Calculated properties

HSE06@PBE run on LiH₂N (space group No. 56) finished: theoretical smallest direct gap = 4.625 eV
PBE run on Ba2SrPbHf4O12 (space group I4/mmm), -0.8% uniaxial strain along [100] finished: V/N = 14.5 Å3/atom
r²SCAN run on WS₂, 2D sheet, +0.5% uniaxial strain in its plane, at right angles to a shortest lattice vector finished: ionization energy = 5.90 eV
RPBE run on ScAlO₃ (space group No. 12) (remark: doubtful: it includes the strain energy of another functional's geometry) finished: E_form = -3.16 eV per atom
PET-MAD-S 1.6 (machine-learned potential) run on monoclinic HfO2 (space group P21/c), at 2.5 GPa finished: V/N = 11.4 Å3/atom [observed: HfO2 (P21/c) at ambient pressure: volume 11.53 Å³/atom (diffraction)]
PBEsol run on Rb₂PdC₂ (space group No. 164) finished: density ρ = 3.874 g/cm³, mean nearest-neighbour distance = 2.155 Å, lattice parameter a = 5.339 Å, unit-cell edge length c = 5.233 Å, mean bond length between the Rb site and its 3 nearest neighbours = 3.126 Å [observed: a = 5.358, c = 5.289 Å (diffraction)]
PBE run on V₂NbMoO₈ (space group No. 65) (remark: doubtful) finished: unit-cell edge length c = 5.819 Å
PBE run on Ba2TiRuO6 (space group Amm2) finished: V/N = 13.1 Å3/atom
PBE run on rock-salt KBr finished: electron band mass = 0.38 m_0 [observed: electron mass 0.7 m_e (polaron mass, low temperature, cyclotron resonance)]
WC run on CGeSi₄ (space group No. 44), +1.5% uniaxial strain along [100] finished: average DOS within approximately ±0.2 eV of the Fermi level = 0.078 states/eV per atom
PBE run on Ru₂PtNi (space group No. 10), at 6 GPa finished: average DOS within approximately ±0.2 eV of the Fermi level = 1.502 states/eV per atom, average Fermi velocity = 3.077 10⁵ m/s
SevenNet-l3i5 (machine-learned potential) run on CsSrFe₄As₄ (space group No. 12) finished: E_form = -0.39 eV per atom